Calculated properties

[r2SCAN meta-GGA] KSrNb2O6 (Fm-3m, No. 225): volume = 13 Å³/atom
[r2SCAN meta-GGA] RbAlW2O8 (P-3m1, No. 164): volume = 17 Å³/atom
[r2SCAN+rVV10] TlCrSnS4 (P2/m, No. 10): volume = 24 Å³/atom
[r2SCAN+rVV10] RbBrCl4 (C2/m, No. 12): volume = 30 Å³/atom
[r2SCAN+rVV10] TaNbSe2S4 (P2_1/m, No. 11): volume = 20 Å³/atom
[r2SCAN meta-GGA] Ti3Mo2Si3C (P4/mmm, No. 123): volume = 14 Å³/atom
[r2SCAN meta-GGA] Ta2Ru3RhB4 (P1): volume = 11 Å³/atom
[r2SCAN meta-GGA] NaSc2BF2 (P-3m1, No. 164): volume = 14 Å³/atom
[r2SCAN meta-GGA] BaAl(BO3)F2 (P-62c, No. 190): volume = 12 Å³/atom; vs experimental value: BaAl(BO3)F2 (P63/m): volume 12.12 Å³/atom (diffraction)
[r2SCAN meta-GGA] RbAsF6 (R-3, No. 148): volume = 15 Å³/atom
[r2SCAN+rVV10] NaBeP (P6_3/mmc, No. 194): volume = 17 Å³/atom
[r2SCAN meta-GGA] RaW3P3 (P6_3/m, No. 176): volume = 23 Å³/atom
[HSE06 hybrid DFT] elpasolite Rb2KBiF6: volume = 22 Å³/atom; vs experimental value: volume 20.56 Å³/atom (diffraction)
[r2SCAN+rVV10] Ge6Si (R-3, No. 148): volume = 22 Å³/atom
[r2SCAN meta-GGA] TcBe2 (Fd-3m): volume = 10 Å³/atom
[r2SCAN meta-GGA] Na2PdH4 (I4/mmm): volume = 11 Å³/atom